compound; space group; system; expt.; method; remark; computed E_gap [eV]
Ag2Na2SeTe; P4mm; -; -; HSE06@PBE; -; 0.93
Al2Ga4N5P; P1; -; -; DFT (PBEsol); -; 1.35
Sn2SSe; Pmc21; -; -; HSE06@PBE; -; 0.89
wurtzite AlN; P63mc; (11-20) surface, 4.7 Å film; bulk AlN (adamantine, P63mc): band gap = 6.2 eV (300 K); HSE06@PBE; -; 3.29
(10-10)-oriented silver chloride surface; P63mc; thickness t = 7.3 Å; bulk AgCl (Fm-3m): band gap = 3.25 eV; HSE06@PBE; -; 2.82
CSnTeZn; R3m; -; -; PBE+D3; -; 0.00
CdO6TaV; Cm; -; -; PBE0; -; 4.19
(001)-oriented alpha-strontium disilicide surface; -; thickness t = 9.7 Å; bulk SrSi2 (SrSi2 type, P4332): band gap = 0.04 eV (thermal gap from carrier density at 180-300 K, Hall carrier density); HSE06 hybrid DFT; -; 0.00
Al4GaP5; I-4m2; -; -; HSE06 hybrid DFT; -; 2.33
lithium thiogallate; P-3m1; -; LiGaS2 (orthorhombic Pna21): band gap = 4.15 eV (single crystal, optical absorption); PW91; -; 1.45
(100)-oriented CCsNS surface; Pnma; thickness t = 12.3 Å; -; HSE06@PBE; -; 5.15
(001)-oriented yttrium monoxide surface; Fm-3m; thickness t = 12.1 Å; -; DFT (PBE); -; 0.00
Sn4TeSSe2; -; sheet; -; HSE06@PBE; -; 0.72
(110)-oriented AgPb surface; Pm-3m; thickness t = 12.9 Å; -; r2SCAN meta-GGA; -; 0.00
(11-20)-oriented HgN2Sn surface; P3m1; thickness t = 5.3 Å; -; DFT-LDA; -; 0.24
(10-10)-oriented wurtzite gallium nitride surface; -; thickness t = 5.6 Å; bulk GaN (wurtzite, P63mc): band gap = 3.5 eV (300 K); RPBE+D3; -; 1.80
beta-tin nitride; -; -; Sn3N4 (γ, spinel, Fd-3m): band gap = 1.55 eV; HSE06@PBE; -; 1.30
gallium niobate; C2/m; -; -; DFT (PBE); -; 3.56
GeS2Se2Sn; Cm; two-dimensional (2D) nanosheet, layer count 2; -; HSE06@PBE; doubtful: the step to a band edge, which was taken from another method's bands, may not hold here; 0.90
(11-20)-oriented CdSeTeZn surface; R3m; thickness t = 10.5 Å; -; DFT-LDA; -; 1.18
LiNaS2; P3m1; -; -; WC; -; 1.04
NaBiS2; R-3m; (11-20) surface, 8.0 Å film; NaBiS2 (alloy, Fm-3m): band gap = 1.4 eV (nanostructure, optical absorption); DFT (PBEsol); -; 1.78
tantalum pentoxide; Cmmm; -; Ta2O5 (phase not stated): band gap = 4.0 eV (n-type); HSE06@PBE; -; 3.96
carbon; R-3m; two-dimensional (2D) nanosheet, layer count 5; C (graphene, P6/mmm): band gap = 0.26 eV (film, epitaxial monolayer on SiC, substrate-induced gap); HSEsol; -; 0.00
Hg2Mg2SSe2Te; Pm; -; -; HSE06@PBE; -; 0.76
(100)-oriented baddeleyite-type titanium dioxide surface; P21/c; thickness t = 9.4 Å; TiO2 (TiO2(B)): band gap = 3.0 eV (n-type); HSEsol; -; 3.76
HfNi4W; -; thin film exposing the (100) face, ~8 Å thick ({001} of the parent tetragonal lattice); -; DFT-LDA; -; 0.00
(110)-oriented beta-tin silicon surface; -; thickness t = 11.8 Å; bulk Si (phase not stated): band gap = 1.12 eV (near room temperature); WC; -; 0.00
Cl3K2Rb; I4/mmm; -; -; DFT (PBEsol); -; 4.99
GeSiO4; I-4; -; -; r2SCAN meta-GGA; -; 5.51
(10-10)-oriented gallium fluoride surface; R-3c; thickness t = 4.3 Å; bulk GaF3 (R-3c): band gap = 9.8 eV; DFT (PBE); -; 4.34
(11-20)-oriented CuGaSSe surface; P3m1; thickness t = 3.9 Å; bulk CuGaSSe (I-42d): optical gap = 1.92 eV (temperature not clearly stated, probably 77 K, absorption); DFT (PBEsol); -; 1.71